1. Cd3Zn2Se2Te3 [Imm2, No. 44]: PET-OMat-S (machine-learned potential) formation energy per atom -0.5 eV/atom
2. Gd3RhZn2 intermetallic [P4/mmm, No. 123]: PBEsol lowest optical phonon frequency at Γ (imaginary shown as negative) 48.87 1/cm
3. silver tin antimonide Ag4SnSb [P4/mmm, No. 123]: PET-MAD-S 1.6 (machine-learned potential) lowest optical phonon frequency at Γ (imaginary shown as negative) 44.09 1/cm
4. NiSnIn [Imma]: PBEsol B0 86 GPa
5. manganese tungsten silicide Mn2WSi [Ama2, No. 40]: PBEsol theoretical density 11.09 g cm⁻³, mean nearest-neighbour (NN) spacing 2.330 Å, lattice constant a 4.549 Å, b-axis length 6.490 Å, unit cell dimension c 6.528 Å, average distance from Mn to its 14 nearest neighbors 2.664 Å
6. PtFe3 intermetallic [R-3m, No. 166]: PBEsol lowest optical phonon frequency at Γ (imaginary shown as negative) 83.44 1/cm
7. LiTl2AlCl6 [Fm-3m]: PBEsol formation energy per atom -1.4 eV/atom
8. MgScAu2 intermetallic [P6_3/mmc, No. 194]: r2SCAN bulk resistivity at room temperature 24 μΩ-cm
9. SnPbGe4S2Te4 [Cm, No. 8]: r2SCAN B0 31 GPa
10. Zr2TaSe4Te2 [C2/m, No. 12]: PBEsol average distance from Zr to its 6 nearest neighbors 2.735 Å
11. Pd7Ag intermetallic [Fm-3m, No. 225]: PBEsol+SOC (remark: doubtful) near-Fermi-level density of states (DOS, window half-width ≈ 0.2 eV) 1.550 states/eV per atom
12. zirconium indium boride Zr3InB [Pm-3m, No. 221]: PET-MAD-S 1.6 (machine-learned potential) vL (polycrystal) 5.588 km s⁻¹, speed of sound (shear waves, polycrystal) 3.133 km s⁻¹, elastic Debye temperature θD 380.3 K
13. platinum sulfide PtS [P4_2/m, No. 84], -1.5% uniaxial strain along [110]: r2SCAN unit cell dimension c 6.642 Å, theoretical density 11.02 g cm⁻³, mean nearest-neighbour (NN) spacing 2.322 Å, shortest center-to-vertex distance in the S coordination polyhedron 2.306 Å, longest S bond length in the first coordination shell 2.356 Å, average transverse strain 0.500 % [experiment: unstrained PtS (tetragonal, P42/mmc): density 10.25 g/cm³ (298 K)]
14. manganese silicide MnSi2 [Fm-3m, No. 225]: PBEsol lowest optical phonon frequency at Γ (imaginary shown as negative) 301.4 1/cm
15. CaZnGeSe4 [I-4, No. 82]: r2SCAN (remark: without LO-TO splitting) highest-frequency Γ mode without LO–TO splitting 287 1/cm
16. AlGa3P2Sb2 [C2]: PBEsol theoretical Vickers hardness (Hv, empirical model) 5.958 GPa, vL (polycrystal) 5.049 km s⁻¹, speed of sound (shear waves, polycrystal) 2.904 km s⁻¹, elastic Debye temperature θD 332.7 K
17. SrCa3Pt4Ga2 intermetallic [C2, No. 5]: BEEF-vdW near-Fermi-level density of states (DOS, window half-width ≈ 0.4 eV) 0.450 states/eV per atom, energy relative to the composition-weighted average of Ca2Pt2Ga and Sr2Pt2Ga in their Immm forms 7.705 meV/atom
18. Ti2TaMo3 intermetallic [Cmmm, No. 65], -1% uniaxial strain along [100]: r2SCAN mean atomic volume 16 Å3/atom
19. Al: PBEsol (remark: doubtful) vL (polycrystal) 6.658 km s⁻¹, speed of sound (shear waves, polycrystal) 3.325 km s⁻¹, elastic Debye temperature θD 438.4 K [experiment: longitudinal speed of sound 6.26 km/s (293 K, isotropic solid), transverse speed of sound 3.04 km/s (polycrystal, 295 K), Debye temperature 428 K (referred to 0 K)]
20. WPt3 intermetallic [P6_3/mmc, No. 194]: PBEsol (remark: doubtful) near-Fermi-level density of states (DOS, window half-width ≈ 0.2 eV) 0.576 states/eV per atom
21. Ga2S2Te [I41md], -3% uniaxial strain along [100]: PBEsol ε(0) 10
22. beryllium copper bromide BeCu2Br4 [I-42m, No. 121]: MACE-MPA-0 (machine-learned potential) formation energy per atom -0.7 eV/atom
23. cobalt germanide CoGe [Pnma, No. 62]: LDA mean atomic volume 12 Å3/atom
24. TiNb3Al4 [Pm]: rSCAN (remark: doubtful: it includes the strain energy of another functional's geometry) energy relative to the composition-weighted average of TiAl and NbAl in their Pnma forms -2.508 meV/atom